F2Pb in Fm-3m / LDA / calculated minimum vertical gap between the valence and conduction bands 4.41 eV [observed: band gap = 5.0 eV (CaF2 type, approximate)]
GeLi2O3 in Cmc2_1 / HSE06+D3 / bulk modulus B_0 82 GPa
epsilon-Cu3Sn in Cmcm / r²SCAN+D3 / formation energy 0.02 eV per atom [observed: Cu3Sn (phase not stated): formation enthalpy = -30.1 kJ/mol]
benitoite-type BaO9Si3Ti / vdW-DF2 / average volume per atom 14.1 Å³ per atom [observed: volume = 13.31 Å³/atom (diffraction)]
Bi4GeTe7 in P-3m1 / PBEsol / formation energy -0.19 eV per atom [observed: formation enthalpy = -231.7 kJ/mol (298 K, EMF)]
EuGa2Se4 in Fddd, on the r2SCAN+rVV10 structure / HLE17 / calculated minimum vertical gap between the valence and conduction bands 2.47 eV
cubic Laves phase Cr2Zr / r²SCAN+rVV10 / formation energy 0.12 eV per atom
ureyite (CrNaO6Si2) / PBE+U / unit cell dimension a 9.718 angstrom / b-axis length 8.818 angstrom / c-axis lattice parameter 5.342 angstrom / beta 107.77 deg [observed: a = 9.579, b = 8.722, c = 5.267 Å (single crystal, 297 K, single-crystal X-ray diffraction, on the paper's own axes)]
Gd5Si3 in P63/mcm / revPBE+D3 / spin contribution to the Gd magnetic moment 7.17 Bohr magnetons
Zr5Ge3 in P63/mcm / r2SCAN / net spin moment 0.00 Bohr magnetons per atom
Cl5Ta in C2/m / r2SCAN / E_coh 4.00 eV per atom
GdRh in Pm-3m / revPBE / v_L 3.65 km/s / shear wave velocity 1.69 km/s / Debye temperature θ_D 205 K [observed: Debye temperature = 198 K (CsCl type, polycrystal, calorimetric, heat pulse calorimetry)]
LaNiC2 in Amm2 / PBE / unit cell dimension a 4.002 angstrom / b-axis length 4.567 angstrom / c-axis lattice parameter 6.132 angstrom [observed: a = 3.957, b = 4.561, c = 6.199 Å (orthorhombic CeNiC2 type, 300 K, neutron powder diffraction, on the paper's own axes)]
Ba3Er2P4S16 in Pbcn / HSE06 (remark: 4f levels left out) / calculated E_gap 3.47 eV
rock-salt MgS in Fm-3m / r²SCAN+rVV10 / formation energy -1.70 eV per atom [observed: formation enthalpy = -84.39 kcal/mol (298 K)]
bismuthinite (Bi2S3) in Pnma / revPBE+D3 (remark: without LO-TO splitting) / top zone-centre optical mode 298 1/cm